Computed values

MgZn3S4 [P3m1], +2% biaxial strain in the (0001) plane by GGA-PBEsol (remark: without LO-TO splitting) → highest zone-center phonon frequency 376 cm-1
Pt₆InP [No. 123] by PET-MAD-S 1.6 (machine-learned potential) (remark: without LO-TO splitting) → highest zone-center phonon frequency 184 cm-1
ZrVN₂ [No. 187] by PET-OMat-S (machine-learned potential) (remark: without LO-TO splitting) → highest zone-center phonon frequency 667 cm-1
trigonal tellurium [No. 152], -1.2% uniaxial strain parallel to [11̄00] by GGA-PBE (remark: without LO-TO splitting) → highest zone-center phonon frequency 129 cm-1; vs measured: unstrained Te (crystalline tellurium (helical chains), P3121): highest zone-centre phonon 144 cm⁻¹ (Raman spectroscopy)
TiCO₄ [No. 186] by MACE-MPA-0+D3(BJ) (machine-learned potential) (remark: without LO-TO splitting) → highest zone-center phonon frequency 1051 cm-1
Ta₃NbC₄ [No. 221], +2.4% equibiaxial strain in (001), other strain components zero by GGA-PBE (remark: without LO-TO splitting) → highest zone-center phonon frequency 597 cm-1
cubic silver tantalate, -3% isotropic strain within the (001) plane by LDA (remark: without LO-TO splitting) → highest zone-center phonon frequency 739 cm-1
MgSiNSb [No. 156], +2% uniaxial deformation along [0001], cell otherwise fixed by RPBE (remark: without LO-TO splitting) → highest zone-center phonon frequency 821 cm-1